{"compound": "α-aluminum oxyhydroxide", "method": "optB86b-vdW", "bulk modulus [GPa]": 154, "expt.": "bulk modulus 145.3 GPa (ultrasonics by Haussühl)"}
{"compound": "potassium magnesium carbonate (K2Mg(CO3)2)", "space_group": "R-3m, rhombohedral", "method": "vdW-DF3-opt2", "bulk modulus [GPa]": 64, "expt.": "bulk modulus 57 GPa (single crystal, synchrotron single-crystal XRD in a diamond-anvil cell)"}